{"compound": "rhombohedral Hg2Zn3STe4", "space_group": "R3m", "system": "using the Cd2Zn3STe4 cell parameters", "method": "PBEsol", "remark": "doubtful: differences from other cells or methods may come from unequal k-meshes, smearings or other settings; without LO-TO splitting", "highest optical phonon frequency at Γ [cm-1]": 301}
{"compound": "trigonal CaInSnH", "space_group": "P3m1", "method": "LDA", "remark": "without LO-TO splitting", "highest optical phonon frequency at Γ [cm-1]": 1286}
{"compound": "tetragonal LaPtGe3", "space_group": "I4mm", "system": "ε_[001] = +3%, uniaxial", "method": "PBEsol", "remark": "without LO-TO splitting", "highest optical phonon frequency at Γ [cm-1]": 234}
{"compound": "tetragonal La2SiO5", "space_group": "I41/amd", "method": "PBEsol", "remark": "without LO-TO splitting", "highest optical phonon frequency at Γ [cm-1]": 844}
{"compound": "paramontroseite VO2", "space_group": "Pnma", "system": "+1.8% shear strain between [001] and [100]", "method": "r2SCAN", "remark": "without LO-TO splitting", "highest optical phonon frequency at Γ [cm-1]": 614, "experiment": "unstrained VO2 (low-temperature phase, P21/c): highest zone-centre phonon 710 cm⁻¹ (infrared-active, E perpendicular to a_m, infrared spectroscopy)"}
{"compound": "cubic MgHf2In", "space_group": "Fm-3m", "method": "PET-OMAD-S (machine-learned potential)", "remark": "without LO-TO splitting", "highest optical phonon frequency at Γ [cm-1]": 264}
{"compound": "Sc3TlC", "space_group": "Pm-3m", "method": "rev-vdW-DF2", "remark": "without LO-TO splitting", "highest optical phonon frequency at Γ [cm-1]": 442}
{"compound": "YIrP2", "space_group": "I-4m2", "system": "on the lattice of YNiP2", "method": "r2SCAN", "remark": "without LO-TO splitting", "highest optical phonon frequency at Γ [cm-1]": 487}
{"compound": "trigonal SiS2", "space_group": "P3221", "system": "at p = 3 GPa", "method": "r2SCAN+D3(BJ)-ATM", "remark": "without LO-TO splitting", "highest optical phonon frequency at Γ [cm-1]": 565, "experiment": "SiS2 (bulk chain structure of edge-sharing tetrahedra, Ibam) at ambient pressure: highest zone-centre phonon 630 cm⁻¹ (Raman)"}
{"compound": "orthorhombic HfWTi2Si4", "space_group": "Pmm2", "method": "SevenNet-l3i5 (machine-learned potential)", "remark": "without LO-TO splitting", "highest optical phonon frequency at Γ [cm-1]": 408}
{"compound": "rhombohedral Pb3Hg2Se2Te3", "space_group": "R3m", "method": "PET-OMAD-S (machine-learned potential)", "remark": "without LO-TO splitting", "highest optical phonon frequency at Γ [cm-1]": 128}
{"compound": "Nb3Ru", "space_group": "Fm-3m", "system": "at 5 GPa", "method": "CHGNet 0.3.0 (machine-learned potential)", "remark": "without LO-TO splitting", "highest optical phonon frequency at Γ [cm-1]": 134}